Calculated properties

N₄Sn₃ [I4̄3d] / SevenNet-l3i5 (machine-learned potential) / average volume per atom 16 Å3/atom
Al₂GaO₆Sc [R3], (112̄0)-plane biaxial strain: +1.6%, cell clamped out of plane / PBE / E_strain 6.467 meV per atom / mean in-plane stress σ∥ (positive = tensile) 6.785 GPa
NbO₆SnZr [P3m1], at the lattice parameters of NbZrTiO₆ / MS2 / near-Fermi-level density of states (DOS, window half-width ≈ 0.2 eV) 0.535 states/eV per atom
AlO₄Ti₂ [Fd3̄m] / PBEsol / near-Fermi-level density of states (DOS, window half-width ≈ 0.4 eV) 0.488 states/eV per atom
CrNiO₄Rb₃ [Cmcm] / r2SCAN / maximum spin magnetic moment on a single atom 2.900 μ_B
O₂Si [Imma] / non-SCC DFTB (tight binding) (remark: without LO-TO splitting) / highest-frequency Γ mode without LO–TO splitting 1254 1/cm; vs expt.: O2Si (rutile (stishovite), P42/mnm): highest zone-centre phonon = 967 cm⁻¹ (Raman scattering)
Al₃Fe₂Ga₃ [P2/m], +1.5% isotropic strain within the (001) plane / PBE (remark: doubtful) / electron effective mass m* 1.00 m0
Ga₃N₄Y [Cmmm] / PBE / density of states at the Fermi level 0.054 states/eV per atom
HgSe₂Zn [P3m1], +0.5% isotropic strain within the (0001) plane / PBEsol / average volume per atom 26 Å3/atom
SSe₇W₄, sheet / PBEsol / E_form -0.6 eV/atom
LaB3O6 [C2/c], +2.4% biaxial strain in the (001) plane, other dimensions held / HSE06@PBE / computed band gap Eg 7.7 eV
MoNbSi₆W [Fmm2], +2.4% isotropic strain within the (001) plane / PBE / near-Fermi-level density of states (DOS, window half-width ≈ 0.2 eV) 0.307 states/eV per atom / E_strain 23.26 meV per atom / mean in-plane stress σ∥ (positive = tensile) 10.66 GPa
Pb4SSe3 [P4/mmm] / PBEsol / average volume per atom 27 Å3/atom
AlAs₄Ga₄P [R3m] / optB88-vdW / computed minimum direct band gap 0.871 eV
Cl₂La₂P₂Sr [Cc], (001)-plane biaxial strain: +1%, cell clamped out of plane / PBEsol / computed minimum direct band gap 1.097 eV
cubic perovskite PbSnO3 [Pm-3m] / vdW-DF / average volume per atom 15 Å3/atom; vs expt.: PbSnO3 (Fd-3m): volume = 15.39 Å³/atom (diffraction)